Simulation summary

At the hybrid DFT (HSE06) level, CaAl2C2 (P-3m1) shows a theoretical band gap of 1.60 eV. At the DFT (LDA) level, Zr2IrAu2Zn (Amm2) shows a theoretical band gap of 0.00 eV. According to r2SCAN+rVV10, LiCoC4O4 (P-43m) has a theoretical band gap of 4.43 eV. According to hybrid DFT (HSE06), RhSn12Ge3O31Cl (Fmm2) has a theoretical band gap of 1.80 eV. At the OFR2 level, VNi (P4/mmm) shows a theoretical band gap of 0.00 eV. At the hybrid DFT (HSE06) level, RbScTe2 (R-3m) shows a theoretical band gap of 1.60 eV. At the hybrid DFT (HSE06) level, SrZnSn2O6 (P42/nmc) shows a theoretical band gap of 3.13 eV. According to hybrid DFT (HSE06), ZrSn2O6 (P-31m) has a theoretical band gap of 5.12 eV. According to hybrid DFT (HSE06), CsSbO3 (R-3) has a theoretical band gap of 4.39 eV. At the DFT (r2SCAN) level, zinc monosulfide (R3m) shows a theoretical band gap of 2.71 eV. Experiment gives ZnS (sphalerite, F-43m) a band gap of 3.54 eV (298 K). According to hybrid DFT (HSE06), selenious anhydride (Pmc2_1) has a theoretical band gap of 5.15 eV. At the hybrid DFT (HSE06) level, alpha-PbO2-type germanium(IV) oxide shows a theoretical band gap of 3.90 eV. In experiments on GeO2 (amorphous), the optical gap is 5.63 eV. According to SCAN, cubic MnV2O4 has a theoretical band gap of 0.45 eV. At the r2SCAN+rVV10 level, Sr4PdSe3 (Pm-3m) shows a theoretical band gap of 2.09 eV. According to hybrid DFT (HSE06), RhSnF7 (Pnna) has a theoretical band gap of 3.79 eV. According to r2SCAN+rVV10, Cu3Sn (P-3m1) has a theoretical band gap of 0.00 eV. In experiments on Cu3Sn (Cmcm), the band gap is 0 eV (metallic, no gap). At the hybrid DFT (HSE06) level, CdBeO2 (Pna21) shows a theoretical band gap of 2.95 eV. According to G0W0 with spin-orbit coupling, MgAl2GeSb4 (I-42m) has a theoretical band gap of 1.08 eV. According to DFT (r2SCAN), TiMnAl (P3m1) has a theoretical band gap of 0.00 eV. According to hybrid DFT (HSE06), Sr8Sn2Se3S (C2/m) has a theoretical band gap of 0.85 eV. At the hybrid DFT (HSE06) level, Mg2GeTe4 (Fd-3m) shows a theoretical band gap of 0.00 eV. According to hybrid DFT (HSE06), Pd5Se4 (P2_1/c) has a theoretical band gap of 0.00 eV. At the hybrid DFT (HSE06) level, ZnIn(PO4)(SO4) (I-4m2) shows a theoretical band gap of 5.37 eV. According to r2SCAN+rVV10, BaCaTe2 (R-3m) has a theoretical band gap of 1.71 eV. At the DFT (r2SCAN) level, PbAl2S3 (P-3m1) shows a theoretical band gap of 0.00 eV. According to hybrid DFT (HSE06), Rb2Pt2CuAg (Pmmn) has a theoretical band gap of 0.07 eV. According to hybrid DFT (HSE06), (CO2)2(SO3) (C2) has a theoretical band gap of 6.12 eV. At the DFT-PBEsol level, Bi4Ge5BO17F (P1) shows a theoretical band gap of 2.82 eV. At the DFT (r2SCAN) level, Os4ZnAl6Si (P4mm) shows a theoretical band gap of 0.30 eV. According to hybrid DFT (HSE06), Ag7CmNbV7O8F32 (P1) has a theoretical band gap of 1.04 eV. At the DFT (r2SCAN) level, Fe5ZnB2 (I4/mcm) shows a theoretical band gap of 0.00 eV. At the DFT (r2SCAN) level, CsCa3Ge4 (Pmmn) shows a theoretical band gap of 0.00 eV.